PtNi3Si4 in R3 by r2SCAN (remark: doubtful: it includes the strain energy of another functional's geometry) => energy of formation -0.3 eV per atom
cubic perovskite KNiF3 in Pm-3m, +1.5% biaxial strain in the (001) plane by PBE (remark: not the ground state) => calculated band gap 0.6 eV [experiment: unstrained KNiF3 (cubic perovskite, Pm-3m): band gap 6.2 eV (approximate value)]
ordered AlP₀.₂₅As₀.₅Sb₀.₂₅ in No. 6, under biaxial strain of -2.25% in the (010) plane by MS2 => calculated smallest direct gap 1.158 eV
ordered InTe₀.₂₅Se₀.₅S₀.₂₅ in No. 156 by PBE+D3(BJ) => volume 30 Å³ per atom
cubic RbCdF₃ in No. 221 by r2SCAN => shear modulus (Hill average) 26.42 GPa, Young's modulus (Hill average) 69.89 GPa, elastic constant C11 124.8 GPa, elastic constant C12 36.21 GPa, elastic constant C44 18.43 GPa, highest zone-centre vibration of the computed cell 509.3 cm⁻¹ [experiment: shear modulus 25.7 GPa (cubic perovskite, 298 K, Hill average of single-crystal elastic constants, ultrasonic pulse), C11 109.6 GPa, C12 37.3 GPa, C44 20.4 GPa]
NbSi (niobium silicide) in No. 65 by PBEsol => density of states within about 0.2 eV of the Fermi level 0.519 states/eV per atom
Cu4SnSiO8 in P2/m by AM05 => density of states within about 0.4 eV of the Fermi level 0.566 states/eV per atom
monoclinic Li₂CO₃ by PBE => static permittivity 5 [experiment: static permittivity 4.9 (monoclinic, at 166 kHz)]
PtPdSi2 in Pmc21, +3.6% biaxial strain in the (010) plane by PBE => density of states within about 0.2 eV of the Fermi level 0.250 states/eV per atom
ordered In₀.₂₅Ga₀.₇₅Te₀.₅Se₀.₅ in No. 156 by PBE+D3(BJ) => shear modulus (Hill average) 17.11 GPa, Young's modulus (Hill average) 42.57 GPa, elastic constant C11 73.14 GPa, elastic constant C12 20.53 GPa, elastic constant C13 12.46 GPa
ScInGa2N4 in Pm, +4.5% uniaxial strain along [100] by GW (G₀W₀@PBE) => calculated smallest direct gap 1.931 eV
TaNbO₅ (tantalum niobium oxide) in No. 6, uniaxial strain ∥ [001]: -0.75% by PBE (remark: doubtful) => hole mass (harmonic mean over directions) 2.119 m_e
La₃MnBr₃ (lanthanum manganese bromide) in No. 221, ferromagnetic (001) sheets with alternating magnetization by PBE => lattice constant a 6.103 Å, density 5.197 g/cm³, mean distance to the nearest neighbour 3.051 Å
ScBP₂ in No. 38 by PBE => density of states within about 0.4 eV of the Fermi level 0.216 states/eV per atom
Fe₃CoB₂ (iron cobalt boride) in No. 42 by LDA => volume 8 Å³ per atom
TaNbMo2 in P2/m, +1.2% uniaxial strain along [100] by PBE => density of states within about 0.2 eV of the Fermi level 0.635 states/eV per atom, mean Fermi velocity 6.274 10⁵ m/s
LaAl₂Ge₂ (lanthanum aluminum germanide) in No. 164, under biaxial strain of +1.5% in the (0001) plane by PBE => volume 23 Å³ per atom [experiment: unstrained LaAl2Ge2 (P-3m1): volume 22.43 Å³/atom (diffraction)]
ordered Si₀.₅Ge₀.₅ in No. 160, under biaxial strain of +1.6% in the (0001) plane by GFN1-xTB (tight binding) => energy relative to the unstrained cell 5.517 meV/atom, mean in-plane stress, positive in tension 2.329 GPa
CuAu-I ordered InGaAs2 in P-4m2 by HSE06 => calculated band gap 0.4 eV [experiment: Ga0.5In0.5As (alloy, F-43m): band gap 0.81 eV]
chalcopyrite MgSiAs₂ by PBE => hole mass (harmonic mean over directions) 0.219 m_e
In4GaAl2P7 in R3m, +1.5% uniaxial strain along [11-20] by PBE => lattice constant c 69.86 Å, density 3.929 g/cm³, mean distance to the nearest neighbour 2.458 Å, shortest distance from P to its first shell of neighbours 2.370 Å, longest distance from P to its first shell of neighbours 2.585 Å, mean transverse strain -0.380 %
ordered Hg₀.₅Zn₀.₅Se in No. 156, uniaxial strain ∥ [1-100]: -2.4% by PET-OMat-S (machine-learned potential) => volume 27 Å³ per atom
wurtzite MgO, under biaxial strain of +1% in the (11-20) plane by PET-OMat-S (machine-learned potential) => energy relative to the unstrained cell 1.199 meV/atom, mean in-plane stress, positive in tension 1.643 GPa
β-SiC, under biaxial strain of +1% in the (001) plane by PBEsol => lowest optical phonon at the zone centre (negative if imaginary) 775.6 cm⁻¹
β-quartz SiO₂, uniaxial strain ∥ [11-20]: +1% by non-SCC DFTB (tight binding) => energy relative to the unstrained cell 0.501 meV/atom, uniaxial stress, positive in tension 1.246 GPa
In5Al3N8 in C2/m by PBEsol => hole mass (harmonic mean over directions) 0.681 m_e
TaO2F in P4/mmm, -2.4% uniaxial strain along [001] by PBE (remark: without LO-TO splitting) => top optical phonon 554 cm⁻¹
ordered Al₀.₅Ga₀.₅N in No. 166 by MACE-MPA-0 (machine-learned potential) => energy of formation -0.6 eV per atom
Ni₂Cu₃ intermetallic in No. 12, (100) plane strained biaxially by +1.5%, remaining dimensions unchanged by PBE (remark: doubtful) => density of states within about 0.2 eV of the Fermi level 0.798 states/eV per atom
RuO₂ (ruthenium oxide) in No. 136, under biaxial strain of +1% in the (001) plane by PBEsol => strain normal to the (001) plane -0.752 %
ordered GeS₀.₂₅Se₀.₅Te₀.₂₅ in No. 6 by rVV10 (remark: without LO-TO splitting) => top optical phonon 273 cm⁻¹
Cd2NF in R-3m by RPBE => density of states within about 0.2 eV of the Fermi level 0.126 states/eV per atom